* BeBrCl (Pbam), -1% uniaxial strain along [001]: HSE06@PBE calculated minimum vertical band gap 7.152 eV
* TiTaGeSi3 (C222): DFT (r2SCAN) electronic density of states near the Fermi level (within about 0.4 eV) 0.277 states/eV per atom
* FeS (P4/nmm), +1.6% biaxial strain in the (001) plane, other dimensions held: PBE+D3(BJ) electronic density of states near the Fermi level (within about 0.2 eV) 0.532 states/eV per atom, mean magnitude of the group velocity on the Fermi surface 2.973 10⁵ m/s, strain energy 5.628 meV per atom, mean in-plane normal stress in the tension-positive convention 4.020 GPa
* SnSiO₄ (No. 4), using the GeSiO₄ cell parameters: DFT-PBE mean distance to the closest neighbouring atom 1.680 Å, mean Sn-site bond distance (CN = 4) 1.953 Å
* Pb₄Sn₃Se₇ (No. 166), ordered, space group R3̄m, 14% unlike pairs: DFT-PBE (remark: doubtful: it includes the strain energy of another functional's geometry) ΔE relative to the R3̄m ordered structure (43% unlike pairs) -1.336 meV per atom
* WAg (No. 65): DFT-PBE (remark: doubtful: it includes the strain energy of another functional's geometry) formation energy 0.68 eV atom⁻¹
* Sc4InN5 (R-3m): DFT-PBE hole conductivity effective mass (directional harmonic mean) 0.397 m_0
* 2H-gallium arsenide: PBEsol+D3(BJ) average volume per atom 22.4 A^3/atom [observed: GaAs (F-43m): volume 22.59 Å³/atom (diffraction)]
* rock salt titanium nitride: DFT (LDA) electronic density of states near the Fermi level (within about 0.2 eV) 0.393 states/eV per atom, mean magnitude of the group velocity on the Fermi surface 7.452 10⁵ m/s
* Zn₅Se₃Te₂ (No. 44), uniaxial [001] strain of +1%: SevenNet-0 (machine-learned potential) strain energy 0.246 meV per atom, tension-positive uniaxial stress 0.309 GPa
* Nb₂CuAl (No. 47): DFT (r2SCAN) volumetric mass density 7.282 g/cm^3, mean distance to the closest neighbouring atom 2.743 Å, a-axis lattice constant 2.844 Å, lattice constant b 4.005 Å, unit-cell edge length c 5.531 Å, mean Nb-site bond distance (CN = 12) 2.814 Å
* CdHg4Te5 (I-4m2): DFT-PBE Hill shear modulus 12.94 GPa, VRH-averaged elastic modulus E 34.47 GPa, elastic stiffness coefficient c11 55.85 GPa, elastic stiffness coefficient c12 18.39 GPa, elastic stiffness coefficient c13 29.14 GPa, elastic stiffness coefficient c33 43.39 GPa [observed: Hg0.8Cd0.2Te (alloy, F-43m): Young's modulus 48.1 GPa (single crystal, (111) face, Bridgman-grown)]
* CdHg₂Te₃ (No. 5), +3% strain along [100], no Poisson relaxation: DFT-PBE (remark: doubtful) relative permittivity εr (electronic contribution, averaged over directions) 11.28, zero-frequency electronic refractive index (directional average) 3.359
* SnCdSSe, two-dimensional crystal: hybrid DFT (HSE06) (remark: doubtful) E_vac − E_CBM 3.37 eV
* Tl₃AsS₃ (No. 160): DFT-PBE average volume per atom 29.1 A^3/atom [observed: volume 26.41 Å³/atom (diffraction)]
* TiNbSi4 (F222): DFT-PBE (remark: doubtful: it includes the strain energy of another functional's geometry) formation energy -0.55 eV atom⁻¹
* AuNiAl₄ (No. 66): DFT-PBE (remark: doubtful: the average over energy may be far from the value at the Fermi level itself, and can even change the other way) electronic density of states near the Fermi level (within about 0.4 eV) 0.390 states/eV per atom
* B1 tantalum carbide, uniaxial [111] strain of -2%: DFT-PBE electronic density of states near the Fermi level (within about 0.2 eV) 0.319 states/eV per atom, mean magnitude of the group velocity on the Fermi surface 9.389 10⁵ m/s, strain energy 6.066 meV per atom, tension-positive uniaxial stress -8.622 GPa
* Ti₅VO₁₀ (No. 38), (001) in-plane biaxial strain of +3%: DFT-PBEsol average volume per atom 11.4 A^3/atom
* Mg2Zn3O5 (Cm), -1.5% biaxial strain in the (001) plane, other dimensions held: DFT-PBE CBM effective mass 0.25 m_0
* Ge15C (Amm2): DFT-PBEsol electronic density of states near the Fermi level (within about 0.4 eV) 0.087 states/eV per atom
* In₂GaAlO₆ (No. 187): WC hole conductivity effective mass (directional harmonic mean) 1.737 m_0
* cubic perovskite sodium tantalate, (001) in-plane biaxial strain of +1%: DFT (r2SCAN) average volume per atom 12.5 A^3/atom [observed: unstrained NaTaO3 (Pm-3m): volume 12.15 Å³/atom (diffraction)]
* In₂GaAlN₄ (No. 39): SevenNet-0 (machine-learned potential) formation energy -0.43 eV atom⁻¹